[r2SCAN-L] Ga₄Sc₃HfSb₄ in I4mm: volume = 22.0 Å³ per atom
[r2SCAN-L] cesium tetrabromopalladate (Cs₂PdBr₄) in I4/mmm: volume = 42.0 Å³ per atom
[DFT-PBEsol] NaCl-type calcium monotelluride, under biaxial strain of +1.5% in the (110) plane: volume = 31.8 Å³ per atom [experimental value: unstrained CaTe (Fm-3m): volume 31.93 Å³/atom (diffraction)]
[DFT-r2SCAN] Ga₂SeSTe in Cc: volume = 27.6 Å³ per atom
[optPBE-vdW] Cu₃Ba₂O₅ in Cmmm: volume = 15.4 Å³ per atom
[PET-OMAD-S (machine-learned potential)] VGeAs in I4mm: volume = 14.4 Å³ per atom
[DFT-PBEsol] CuNb₂CS₂ in P3m1, under biaxial strain of -0.5% in the (11-20) plane: volume = 14.2 Å³ per atom
[DFT-PBEsol] In3Ga2AlP6 in P-4m2: volume = 22.7 Å³ per atom